Simulation summary

1. TiWV2O8 (P2), 2 + 2 superlattice: DFT-PBEsol magnetization M 0.3 μ_B/atom
2. TiWCo4Al2 (P4/mmm), 1/1 superlattice: DFT-PBEsol magnetization M 0.5 μ_B/atom
3. TiClF (P63/mmc): SCAN (remark: doubtful) magnetization M 0.4 μ_B/atom
4. Eu2STe (P4/mmm): DFT-PBEsol magnetization M 3.5 μ_B/atom
5. Ti2CuRuNi2Al2 (P4mm), 1/1 superlattice: DFT (r2SCAN) magnetization M 0.1 μ_B/atom
6. MnCoPt3Ni3 (Pmm2), 1 + 1 superlattice: DFT-PBE magnetization M 1.1 μ_B/atom
7. Mn2RhCo (Fm-3m): RPBE magnetization M 2.0 μ_B/atom
8. CdMnO2 (P3m1): DFT (LDA) (remark: not the ground state) magnetization M 1.2 μ_B/atom
9. NiClBr, sheet, 180°-twisted bilayer, Cl-on-Br stacking: MS2 magnetization M 0.7 μ_B/atom
10. CoI2, sheet, bilayer, one layer rotated by 180°, I over deeper-lying I: DFT (r2SCAN) magnetization M 1.0 μ_B/atom
11. Cr2Se2Te, sheet: hybrid DFT (HSE06) magnetization M 1.2 μ_B/atom
12. VS2, sheet, two monolayers in the same orientation, sulfur above sulfur: DFT (LDA) magnetization M 0.0 μ_B/atom
13. VSnS4 (P-3m1): PBE+D3(BJ) magnetization M 0.2 μ_B/atom
14. FeMnB2 (Pmn21): DFT-PBE magnetization M 0.8 μ_B/atom [experimental value: FeMnB2 (alloy, Pnma): saturation moment per atom 0.6816 μB (magnetometry)]
15. CoNiSSe (P-6m2), 2/2 superlattice: DFT-PBE magnetization M 0.1 μ_B/atom
16. NbCr2RuN2 (P4mm): DFT (LDA) magnetization M 0.0 μ_B/atom